* intermetallic BaAl₂AuZn (space group I4mm): vdW-DF-cx density of states within about 0.2 eV of the Fermi energy 0.527 states/eV per atom
* magnesium nickel nitride Mg₂NiN₂ (space group C2/m): TASK density of states within about 0.2 eV of the Fermi energy 0.124 states/eV per atom
* Ge₅Si₂C (space group Cmm2), at 16 GPa: DFT (PBEsol) density of states within about 0.2 eV of the Fermi energy 0.055 states/eV per atom
* cadmium scandium zirconium oxide CdSc₂ZrO (space group P4/mmm): DFT (PBEsol) density of states within about 0.2 eV of the Fermi energy 0.513 states/eV per atom, Hill shear modulus 74.24 GPa, polycrystalline Young's modulus (Hill) 184.6 GPa, elastic stiffness constant C11 208.4 GPa, elastic stiffness constant C12 71.36 GPa, elastic stiffness constant C13 67.89 GPa
* intermetallic Ta₂W (space group I4/mmm): SCAN density of states within about 0.2 eV of the Fermi energy 0.938 states/eV per atom, avg. Fermi velocity vF 5.183 10⁵ m/s
* NiIn2 (space group Fm-3m), +2% biaxial strain in the (001) plane, other dimensions held: WC density of states within about 0.2 eV of the Fermi energy 0.473 states/eV per atom, avg. Fermi velocity vF 9.115 10⁵ m/s, strain energy 10.66 meV/atom, average in-plane normal stress (+ tensile, − compressive) 4.044 GPa
* nickel aluminum germanide NiAlGe (space group F4̄3m), at 12 GPa: N12 density of states within about 0.2 eV of the Fermi energy 0.301 states/eV per atom, avg. Fermi velocity vF 9.794 10⁵ m/s
* intermetallic PdCu₃ (space group Cmcm), on the lattice of PdZn3: DFT (PBEsol) density of states within about 0.2 eV of the Fermi energy 0.366 states/eV per atom
* intermetallic NiPt (space group Pm3̄m), on the lattice of NiAl: HSE06 hybrid DFT density of states within about 0.2 eV of the Fermi energy 0.471 states/eV per atom, spin polarization near the Fermi level -73.80 %, maximum spin magnetic moment on a single atom 1.046 Bohr magnetons; vs expt.: unstrained Ni0.5Pt0.5 (alloy, Fm-3m): ordered moment = 0.28 μB (for Ni, magnetic diffuse neutron scattering)
* MgTa2Sn (space group P4/mmm): rMS-RPBEl density of states within about 0.2 eV of the Fermi energy 0.395 states/eV per atom, avg. Fermi velocity vF 4.674 10⁵ m/s
* intermetallic HfRuCoAl (space group F4̄3m): WC density of states within about 0.2 eV of the Fermi energy 0.111 states/eV per atom
* intermetallic CaAgZn₂Al (space group Imm2): HSE06 hybrid DFT density of states within about 0.2 eV of the Fermi energy 0.425 states/eV per atom
* L12 Pd₃V, +2.25% uniaxial strain along [111]: WC (remark: not the ground state) density of states within about 0.2 eV of the Fermi energy 1.219 states/eV per atom, avg. Fermi velocity vF 2.140 10⁵ m/s, spin polarization near the Fermi level 87.47 %, maximum spin magnetic moment on a single atom 1.325 Bohr magnetons
* ZrAuCu4 (space group F-43m): HSE06 hybrid DFT density of states within about 0.2 eV of the Fermi energy 0.412 states/eV per atom
* intermetallic Y₄ZnAl₃ (space group P4/mmm): LDA (VWN) density of states within about 0.2 eV of the Fermi energy 0.520 states/eV per atom
* L12 CdPt₃, on the lattice of Pt3In: r2SCAN-L (remark: doubtful) density of states within about 0.2 eV of the Fermi energy 0.984 states/eV per atom, avg. Fermi velocity vF 3.963 10⁵ m/s
* barium ruthenium carbide BaRu₂C₂ (space group I4/mmm): HSE06 hybrid DFT density of states within about 0.2 eV of the Fermi energy 0.250 states/eV per atom, Hill shear modulus 60.43 GPa, polycrystalline Young's modulus (Hill) 154.4 GPa, elastic stiffness constant C11 281.6 GPa, elastic stiffness constant C12 121.4 GPa, elastic stiffness constant C13 43.30 GPa
* B₅N₃As₂ (space group Imm2), on the lattice of B5N3P2: DFT (PBEsol) density of states within about 0.2 eV of the Fermi energy 0.040 states/eV per atom
* CuNb₂CS₂ (space group P3m1): DFT-LDA density of states within about 0.2 eV of the Fermi energy 0.277 states/eV per atom
* Ti2N (space group P-3m1): DFT (PBEsol) density of states within about 0.2 eV of the Fermi energy 1.083 states/eV per atom, avg. Fermi velocity vF 2.079 10⁵ m/s, intraband plasma frequency ωp (isotropic average) 3.952 eV, in-plane Drude plasma frequency 3.790 eV, c-axis unscreened plasma energy 4.258 eV, mean ρ0 × λ over crystal directions 7.709 10⁻¹⁶ Ω m²
* intermetallic W₄Rh (space group I4/m), on the lattice of W4Ag: MS-PBEl density of states within about 0.2 eV of the Fermi energy 1.050 states/eV per atom
* WSeTe (space group C2/m): vdW-DF-cx density of states within about 0.2 eV of the Fermi energy 0.264 states/eV per atom
* In₄PNSb₂ (space group Amm2): r2SCAN+SOC density of states within about 0.2 eV of the Fermi energy 0.249 states/eV per atom
* intermetallic Fe₂CoSn (space group F4̄3m): DFT-LDA density of states within about 0.2 eV of the Fermi energy 0.809 states/eV per atom, avg. Fermi velocity vF 3.203 10⁵ m/s, spin polarization near the Fermi level -42.25 %, maximum spin magnetic moment on a single atom 2.831 Bohr magnetons